[PBEsol+D3(BJ)] rhombohedral Na3Rb2CsAs2 (R-3m, no. 166): average volume per atom = 33.9 A^3/atom
[r2SCAN] orthorhombic TaCa3N3 (Cmcm, no. 63): conduction-band effective mass = 0.41 m0
[optB88-vdW] Ir2Cu2Ni (R-3m): magnetic moment per atom = 0.02 μB/atom
[rVV10] Pb2S3 (R-3m): average volume per atom = 25.5 A^3/atom
[HSE06] orthorhombic VRb2Cl3F (Immm, no. 71) (remark: not the ground state): average volume per atom = 25.7 A^3/atom
[PET-OMat-S (machine-learned potential)] tetragonal ordered Mg0.5Hg0.5Se (P-4m2, no. 115), +3.6% biaxial strain in the (001) plane (remark: without LO-TO splitting): highest-frequency Γ mode without LO–TO splitting = 258 cm-1
[PBEsol] cubic BaAsO3 (Fm-3m, no. 225): transverse sound velocity vt of the polycrystalline aggregate = 3.479 km/s, ΘD (elastic) = 491.4 K
[SevenNet-l3i5 (machine-learned potential)] monoclinic ordered Ba0.5Ca0.5N2 (C2, no. 5): average volume per atom = 16.3 A^3/atom
[SevenNet-l3i5 (machine-learned potential)] tetragonal LaPO4 (I41/a, no. 88): ΔHf = -2.99 eV atom⁻¹; vs experimental value: LaPO4 (P21/c): formation enthalpy = -1994 kJ/mol, or -3.445 eV/atom (powder, 298 K, oxide melt solution calorimetry)
[r2SCAN] triclinic Sn3Zr5O16 (P1, no. 1): mean interatomic distance between tin and its 7 nearest neighbouring atoms = 2.144 Å
[MACE-MPA-0 (machine-learned potential)] rhombohedral ZnLaAsN (R3m, no. 160) (remark: doubtful: it relaxed to a cell whose proportions differ from the given one's by over 8%; without LO-TO splitting): highest-frequency Γ mode without LO–TO splitting = 494 cm-1
[r2SCAN] ScGe2 (Cmcm), +2% biaxial strain in the (001) plane (remark: without LO-TO splitting): highest-frequency Γ mode without LO–TO splitting = 263 cm-1
[BLYP] La3Zn2Ga (P4/mmm): ΔHf = -0.38 eV atom⁻¹
[PBEsol] orthorhombic Pt2CsFr3H4 (Amm2, no. 38), -1.5% biaxial strain in the (100) plane: lowest zone-centre optic mode frequency (negative when imaginary) = 14.45 cm-1
[HSE06] tetragonal V5S4 (I4/m, no. 87): ΔHf = -1.08 eV atom⁻¹
[PET-OMat-S+D3(BJ) (machine-learned potential)] tetragonal NbVO5 (P4/nmm, no. 129): average volume per atom = 13.8 A^3/atom
[PBEsol] BaPd2Cu3 (P6/mmm): second-order elastic constant C33 = 195.9 GPa, second-order elastic constant C44 = 52.22 GPa, directionally averaged bare plasma frequency = 4.733 eV, bare in-plane plasma frequency ωp,ab = 4.761 eV, ħω_p,c = 4.675 eV, orientation-averaged ρλ product = 15.37 10⁻¹⁶ Ω m²
[EAM (force field)] Au3Cu2Ag (C2/m) (remark: doubtful: the cell and its end members may not have kept one structure): mixing enthalpy with respect to P4/mmm AuCu and P4/mmm AuAg = 13.53 meV per atom
[PBEsol] rhombohedral ordered Mg0.5Hg0.5S (R3m, no. 160), at 4 GPa: average volume per atom = 22.6 A^3/atom
[LDA] MgCd4Te5 (I-4) (remark: doubtful: it includes the strain energy of another functional's geometry): ΔHf = -0.46 eV atom⁻¹
[PET-OMat-S (machine-learned potential)] Y2Pt3NiAl2 (P3m1): bulk modulus B = 113 GPa
[GW (G0W0 from HSE06)] monoclinic Li3NaB2F10 (C2/m, no. 12), +1% biaxial strain in the (001) plane: theoretical energy gap = 12.53 eV
[PET-OMat-S (machine-learned potential)] BaLaNO (R3m) (remark: doubtful: the cell is unstable against strain in DFT): modulus of rigidity (Hill average) = 19.49 GPa, VRH Young's modulus = 54.30 GPa, second-order elastic constant C11 = 137.1 GPa, second-order elastic constant C12 = 67.88 GPa, second-order elastic constant C13 = 49.90 GPa, second-order elastic constant C33 = 151.0 GPa
[r2SCAN] cubic NbGaSr2O6 (Fm-3m, no. 225): static dielectric constant = 34.4
[PBEsol] tetragonal AgTiZr2 (P4/mmm, no. 123): second-order elastic constant C13 = 101.8 GPa, second-order elastic constant C33 = 151.1 GPa, second-order elastic constant C44 = 71.57 GPa, Poisson's ratio νH in the Hill approximation = 0.327, longitudinal wave speed cL in a polycrystal = 4.857 km/s, transverse sound velocity vt of the polycrystalline aggregate = 2.463 km/s
[PET-MAD-S 1.6 (machine-learned potential)] orthorhombic Mo5Nb3 (Cmmm, no. 65): modulus of rigidity (Hill average) = 69.00 GPa, VRH Young's modulus = 180.3 GPa, Poisson's ratio νH in the Hill approximation = 0.306, longitudinal wave speed cL in a polycrystal = 5.094 km/s, transverse sound velocity vt of the polycrystalline aggregate = 2.692 km/s, ΘD (elastic) = 351.7 K
[PBEsol] SrZnO2 (Cmcm) (remark: doubtful): directional harmonic mean hole mass ⟨1/mh*⟩⁻¹ = 1.084 m0
[PBEsol] cubic PtRu4Hf (F-43m, no. 216): theoretical energy gap = 0.00 eV
[HSE06] EuAg3Ga (I4mm) (remark: doubtful: it relaxed to a cell whose proportions differ from the given one's by over 8%): theoretical energy gap = 0.00 eV
[r2SCAN] rhombohedral KNbO3 (R3m) (remark: without LO-TO splitting): highest-frequency Γ mode without LO–TO splitting = 592 cm-1; vs experimental value: highest zone-centre phonon = 600 cm⁻¹ (A1(TO) frequency)
[SCAN+rVV10] Heusler MnCo2Sb: magnetic moment per atom = 1.50 μB/atom
[HSE06] orthorhombic Ta3ZrC4 (Cmmm, no. 65): average volume per atom = 11.4 A^3/atom